First-principles data

1. hexagonal Cd4Cr2O7 in P63/mmc: PBE+U unit cell dimension a 3.433 Å, unit-cell parameter c 36.59 Å
2. orthorhombic HfTa2Si6 in C222: DFT (PBE) unit cell dimension a 4.869 Å, cell length b 8.374 Å, unit-cell parameter c 6.677 Å, ρ 8.648 g cm⁻³, average nearest-neighbour interatomic distance 2.604 Å, shortest Si nearest-neighbour distance 2.576 Å
3. rhombohedral TiTaCo8Cu2 in R3m, under uniaxial strain of -3% in the [0001] direction: DFT (PBEsol) unit cell dimension a 4.643 Å, unit-cell parameter c 21.87 Å, ρ 10.10 g cm⁻³, average nearest-neighbour interatomic distance 2.385 Å, shortest Cu nearest-neighbour distance 2.616 Å, distance from Cu to its farthest first-shell neighbor 2.839 Å
4. monoclinic Sc4AlGaN6 in C2/m, +1.6% (001) biaxial strain: DFT (PBEsol) unit cell dimension a 5.493 Å, cell length b 9.318 Å, unit-cell parameter c 5.385 Å, ρ 4.654 g cm⁻³, average nearest-neighbour interatomic distance 2.150 Å, shortest N nearest-neighbour distance 2.127 Å
5. orthorhombic Eu3Sb2As2 in Fdd2: PBE+U unit cell dimension a 15.13 Å, cell length b 18.62 Å, unit-cell parameter c 6.201 Å
6. tetragonal HfGeSi2O8 in I-4m2, -0.8% (001) biaxial strain: DFT (PBE) unit cell dimension a 6.394 Å, unit-cell parameter c 6.069 Å, ρ 5.827 g cm⁻³, average nearest-neighbour interatomic distance 1.706 Å, shortest O nearest-neighbour distance 1.625 Å, distance from O to its farthest first-shell neighbor 1.657 Å
7. hexagonal Li6CoBi2 in P-62m: DFT (PBEsol) unit cell dimension a 7.905 Å, unit-cell parameter c 3.086 Å, ρ 5.156 g cm⁻³, average nearest-neighbour interatomic distance 2.743 Å
8. monoclinic LiInBr2I2 in P2/m, -1% (100) biaxial strain: PBE+D3(BJ) unit cell dimension a 6.672 Å, cell length b 4.045 Å, unit-cell parameter c 6.789 Å, ρ 4.886 g cm⁻³, average nearest-neighbour interatomic distance 2.759 Å, shortest I nearest-neighbour distance 2.913 Å
9. Sn2HF in P-4m2, at 6 GPa: DFT (PBE) unit cell dimension a 3.165 Å, unit-cell parameter c 6.806 Å, ρ 6.269 g cm⁻³, average nearest-neighbour interatomic distance 2.252 Å, ⟨dNN⟩ (Sn site, 4-fold coordination) 2.328 Å
10. β-Sn in I41/amd: DFT (PBE) unit cell dimension a 5.932 Å, unit-cell parameter c 3.227 Å, ρ 6.944 g cm⁻³, average nearest-neighbour interatomic distance 3.074 Å, shortest Sn nearest-neighbour distance 3.074 Å, distance from Sn to its farthest first-shell neighbor 3.227 Å; vs measured: a = 5.83, c = 3.182 Å (beta-Sn, tetragonal, powder, XRD), density 7.31 g/cm³ (white, tetragonal, 298 K)
11. orthorhombic EuCoAl in Pnma: PBE+U unit cell dimension a 7.677 Å, cell length b 4.574 Å, unit-cell parameter c 6.738 Å
12. tetragonal ordered Ge0.5Sn0.5S in P4mm: rev-vdW-DF2 unit cell dimension a 4.755 Å, unit-cell parameter c 4.116 Å, ρ 4.559 g cm⁻³, average nearest-neighbour interatomic distance 2.615 Å, shortest S nearest-neighbour distance 2.577 Å, distance from S to its farthest first-shell neighbor 2.730 Å